Pd<sub>2</sub>Ni<sub>3</sub> (Immm), ferromagnetic / DFT-r2SCAN / near-Fermi-level density of states (DOS, window half-width ≈ 0.4 eV): 1.252 states/eV per atom / spin polarisation of the electronic states near the Fermi level: -76.73 % / highest spin moment of any atom: 0.901 Bohr magnetons
FeRu (P4/mmm), -0.5% strain applied along the [100] axis / DFT-PBEsol (remark: doubtful; without LO-TO splitting) / highest optical phonon frequency at Γ: 167 cm⁻¹
SrCu<sub>2</sub>B<sub>2</sub>O<sub>6</sub> (I4/mcm), +2% equibiaxial strain in (100) / mBJ (remark: not the ground state; doubtful) / magnetic moment per atom: 0.18 μ_B/atom
Hf2SiRuN4 (Pmmm) / DFT-PBEsol / near-Fermi-level density of states (DOS, window half-width ≈ 0.2 eV): 0.454 states/eV per atom / spin polarisation of the electronic states near the Fermi level: -9.42 % / highest spin moment of any atom: 0.320 Bohr magnetons
Nb<sub>2</sub>NO (R-3m) / DFT-PBE / near-Fermi-level density of states (DOS, window half-width ≈ 0.2 eV): 0.513 states/eV per atom / average electron speed at the Fermi level: 5.024 10⁵ m/s
Ag<sub>2</sub>PbGeTe<sub>4</sub> (Ama2), -1.6% equibiaxial strain in (001) / DFT-PBEsol / computed minimum direct energy gap: 0.307 eV
InAlN2 (I-42d), +3.6% biaxial strain in the (001) plane / HSE06@PBE / computed minimum direct energy gap: 2.208 eV; vs expt.: Al0.5In0.5N (alloy, wurtzite, P63mc): optical gap 2.56 eV (film, sputtered on sapphire, degenerate n-type 10^20-10^21 cm-3, Burstein-Moss shifted)
Hf2Zr3CN4 (I4mm), +2% uniaxial strain along [110], other dimensions held / DFT-PBE / average nearest-neighbor distance: 2.276 angstrom / shortest Zr–X distance (X in the first shell): 2.293 angstrom / longest center-to-vertex distance in the Zr coordination polyhedron: 2.357 angstrom
CdPdO2 (Pmna) / DFT-PBE / volume per atom: 14.6 Å^3/atom
TiVHg (I4mm), lattice fixed to that of ScVHg / DFT-PBEsol (remark: doubtful: the cells may be in different spin or electronic states, so their differences needn't come from the stated change) / near-Fermi-level density of states (DOS, window half-width ≈ 0.2 eV): 1.401 states/eV per atom / average electron speed at the Fermi level: 1.922 10⁵ m/s
HgZnTe<sub>2</sub> (P3m1) / DFT (LDA) / formation energy from the elements: -0.26 eV atom⁻¹
Al4GeSiS10 (Pmn21), +1.6% biaxial strain in the (001) plane / HSE06@PBE / computed minimum direct energy gap: 2.996 eV
Ga<sub>3</sub>AlN<sub>4</sub> (P-43m) / HSE06@PBE / computed band gap: 3.64 eV; vs expt.: Ga3AlN4 (alloy, P63mc): band gap 3.95 eV (film, 106 nm, 300 K, spectroscopic ellipsometry)
MgBi2TiO6 (R3), +0.8% biaxial strain in the (0001) plane / DFT (LDA) (remark: doubtful) / orientationally averaged effective hole mass (harmonic average): 1.453 m_0
Co<sub>6</sub>Mn (P-3m1) / PET-OMat-S (machine-learned potential) / c<sub>44</sub>: 88.60 GPa / ν (Hill average): 0.085 / longitudinal acoustic velocity (polycrystalline average): 4.990 km s⁻¹ / v<sub>t</sub> (polycrystal): 3.360 km s⁻¹ / Debye characteristic temperature from elastic data: 496.3 K
HfCoSi (F-43m), at 16 GPa / DFT-PBE / magnetic moment per atom: 0.28 μ_B/atom
Cu<sub>8</sub>S<sub>5</sub>Se<sub>3</sub> (P3m1) / PET-OMat-S (machine-learned potential) / volume per atom: 18.7 Å^3/atom
Hf<sub>3</sub>NbSe<sub>8</sub> (Pm-3m), at 4.5 GPa / PET-OMat-S (machine-learned potential) / volume per atom: 22.1 Å^3/atom
VS2 (P-3m1), +1.2% biaxial strain in the (0001) plane / DFT (LDA) / volume per atom: 15.8 Å^3/atom
Cd3ZnS3Se (Pm), +2.25% uniaxial strain along [010] / GLLB-SC / m<sub>e</sub>*: 0.15 m_0
MnTe (Cmc2<sub>1</sub>) / DFT-PBEsol (remark: doubtful) / orientationally averaged effective hole mass (harmonic average): 0.756 m_0; vs expt.: MnTe (hexagonal, P63/mmc): hole mass 0.35 m_e (single crystal, 2.5e+17 carriers per cm³, 100 K, p-type, from thermopower and resistivity)
Tl2O, sheet, -1.5% biaxial strain in its plane / HSE06@PBE / computed minimum direct energy gap: 1.371 eV
ScMnSi (P-62m), non-spin-polarized / DFT-PBEsol / a: 6.660 angstrom / lattice parameter c: 3.370 angstrom / density: 4.925 g/cm³ / average nearest-neighbor distance: 2.504 angstrom; vs expt.: ScMnSi (Fe2P type, P-62m): a = 6.551, c = 3.861 Å (X-ray diffraction), density 4.44 g/cm³ (X-ray density, X-ray diffraction)
Pb5STe4 (I4/mmm) / DFT-PBE / orientationally averaged effective hole mass (harmonic average): 0.141 m_0